Calculated properties

MgLaPd$_2$Al(100) surface (P4/nmm, tetragonal), t$_{film}$ = 10.7 Å by r²SCAN+rVV10 => DOS within ~0.2 eV of E$_F$ 0.583 states/eV per atom
TiNi$_3$Zn$_2$(10-10) surface (P-3m1, trigonal), t$_{film}$ = 7.1 Å by DFT-r2SCAN => DOS within ~0.2 eV of E$_F$ 0.675 states/eV per atom
TaMoS$_3$Se (P3m1, trigonal), $\mathrm{V_{S}}^{0}$ (site 6 of 6), 36-atom simulation cell by HSE06+D3(BJ) => DOS within ~0.4 eV of E$_F$ 0.207 states/eV per atom
La$_4$Bi$_3$Te (I4/mmm, tetragonal), $\mathrm{Fe_{Bi}}$ (site 1 of 2), on 1 of 12 sublattice sites by r²SCAN+rVV10 => substitution energy E$_{sub}$ 5.13 eV
Au$_3$Ag$_2$In(001) surface (P2/m, monoclinic), t$_{film}$ = 12.8 Å by optB88-vdW (remark: doubtful: the k-mesh, or the interpolation on it, may be too coarse) => WF 4.74 eV
HfAuZn$_4$ (P6/mmm, hexagonal) by DFT-r2SCAN => theoretical E$_g$ 0.00 eV
BaZnGa(11-20) surface (P6$_3$/mmc, hexagonal), t$_{film}$ = 6.5 Å by DFT-PBEsol (remark: doubtful) => DOS within ~0.2 eV of E$_F$ 0.741 states/eV per atom
Sc$_2$Pd$_2$Sn (P4/mbm, tetragonal) by DFT-r2SCAN => atomic volume 18.9 Å³ per atom
Ge$_5$Si$_7$ (Pm, monoclinic), $\mathrm{P_{Si}}$ (site 3 of 7), on 1 of 14 sublattice sites by DFT (LDA) => theoretical E$_{gap}$ (HOMO-LUMO) 0.000 eV
BeGeN$_2$(010) surface (Pna2$_1$, orthorhombic), t$_{film}$ = 5.9 Å by r²SCAN+rVV10 => theoretical E$_g$ 2.84 eV; vs lab value: bulk BeGeN2 (Pmc21): band gap 4.9 eV (powder, diffuse reflectance)
Ti$_2$Cu$_3$Al(100) surface (Cmmm, orthorhombic), t$_{film}$ = 6.2 Å by EAM (force field) => surface energy σ 1.44 J/m²
Ca3Al2Si2 (Immm), (010) surface, 4.5 Å film by DFT-PBEsol => surface energy σ 0.92 J/m²
triclinic ordered ReS₀.₅Te₁.₅ (P-1, #2) by HSE06+D3 => theoretical lowest direct band-gap energy E$_{dir}$ 1.231 eV, orientationally averaged effective hole mass (harmonic average) 0.488 m₀
ZnHgSSe (Cc, monoclinic) by MACE-MPA-0 (machine-learned potential) => v$_t$ (polycrystal) 1.763 km/s, Debye temperature from elastic constants 201.1 K
θ-TaN (P-6m2, hexagonal), $\mathrm{As_{Ta}}$, on 1 of 18 sublattice sites by r²SCAN+SOC (remark: doubtful: it includes the strain energy of another functional's geometry) => substitution energy E$_{sub}$ 5.57 eV
BaMnP$_2$S$_8$(10-10) surface (P-3, trigonal), t$_{film}$ = 10.0 Å by DFT-HSE06 => total magnetic moment per atom 0.25 μ_B/atom
Fe$_2$Co$_3$ (I4/mmm, tetragonal), $\mathrm{V_{Fe}}^{0}$, iron-rich, 25 atoms/cell by DFT-HSE06 (remark: doubtful: it includes the strain energy of another functional's geometry) => defect formation enthalpy ΔH$_f$ 2.99 eV
pyrochlore Sc$_2$Mn$_2$O$_7$, $\mathrm{Y_{Sc}}$, on 1 of 8 sublattice sites by r²SCAN+rVV10 => theoretical largest energy gap near the Fermi level 2.049 eV, theoretical E$_{gap}$ (HOMO-LUMO) 2.049 eV
HfTa$_4$C$_5$(110) surface (I4/m, tetragonal), t$_{film}$ = 10.0 Å by DFT-HSE06 => WF 3.75 eV
TaMo$_2$CN$_2$ (P-6m2, hexagonal) by DFT-HSE06 => theoretical E$_g$ 0.00 eV
NbPt3, (100) film, about 9 Å thick, with Ni for the outermost Pt by HSE03 => DOS within ~0.2 eV of E$_F$ 0.538 states/eV per atom
Nb$_2$Sn$_3$(010) surface (Cmce, orthorhombic), t$_{film}$ = 10.1 Å by DFT-HSE06 (remark: doubtful: it includes the strain energy of another functional's geometry) => surface energy σ 1.13 J/m²
Ni6Ga8Al (R-3), (0001) surface, 9.7 Å film by DFT-PBEsol => WF 4.39 eV
MoZn3 (Pm-3m), (111) surface, 11.0 Å film by PET-OMat-S (machine-learned potential) => surface energy σ 1.66 J/m²